With DFT (PBE), we obtain for alpha-MoGe₂ an a-axis lattice constant of 6.398 angstrom, a lattice parameter b of 3.475 angstrom and a unit-cell parameter c of 8.635 angstrom. When MoGe2 (Pnma) is measured, a = 6.343, b = 3.451, c = 8.582 Å (diffraction, on the paper's own axes).
Calculations on a nitrogen-for-selenium substitution (NSe) in Na₂ZnSe₂ (#72) (doped with 12.5% nitrogen) with DFT (PBE) (remark: doubtful) yield a maximum local spin moment of 0.264 μB.
Calculations on Y2In2AlN5 (Imm2) with DFT (PBE) yield a mass density of 6.469 g/cm³, a mean nearest-neighbour (NN) spacing of 2.271 angstrom, an a-axis lattice constant of 3.303 angstrom, a lattice parameter b of 4.794 angstrom, a unit-cell parameter c of 16.35 angstrom and a mean Y–neighbor distance (6 nearest neighbors) of 2.382 angstrom.
With DFT (PBE), we obtain for BaSrSbVO₆ (#6) a mass density of 4.674 g/cm³, a mean nearest-neighbour (NN) spacing of 2.010 angstrom, an a-axis lattice constant of 3.973 angstrom, a lattice parameter b of 6.311 angstrom, a unit-cell parameter c of 7.256 angstrom and a cell angle beta (conventional cell) of 105.4 °.
Calculations on the (001) facet of monoclinic HfO₂ (#14) (5.2 Å thin film) with DFT (r2SCAN) yield a specific surface energy of 1.46 J/m².
With HSE06@PBE, we obtain for orthorhombic GeSe a calculated band gap of 1.09 eV. When GeSe (Pnma) is measured, the band gap is 1.16 eV (orthorhombic).
With DFT (LDA), we obtain for the (001) surface of FeTi2S4 (C2/m) (5.0 Å film) (remark: doubtful) a density of states within about 0.2 eV of the Fermi energy of 0.701 states/eV per atom.
Calculations on TiHf2C2N (I4mm) with DFT (PBE) yield a density of states within about 0.4 eV of the Fermi energy of 0.235 states/eV per atom.
With SevenNet-0 (machine-learned potential), we obtain for PtNiSi₂ (#26) an atomic volume of 13.7 Å^3/atom.
With DFT (PBEsol), we obtain for a phosphorus-for-sulfur substitution (PS) (next to 1 Ni) in Ni₃Cd₃S₄ (#6) (doped with 25% phosphorus) an a-axis lattice constant of 7.100 angstrom, a lattice parameter b of 3.897 angstrom, a unit-cell parameter c of 7.345 angstrom, a mean dopant–nearest-neighbour distance of 2.084 angstrom and a lattice volume change on a per-atom basis of -0.643 %.
With DFT (r2SCAN), we obtain for HfTi₂Nb₂C₂N₃ (#44) a mean Hf–neighbor distance (6 nearest neighbors) of 2.229 angstrom.
Calculations on ZrGa₃ (#139) with DFT (r2SCAN) yield a density of states within about 0.4 eV of the Fermi energy of 0.271 states/eV per atom.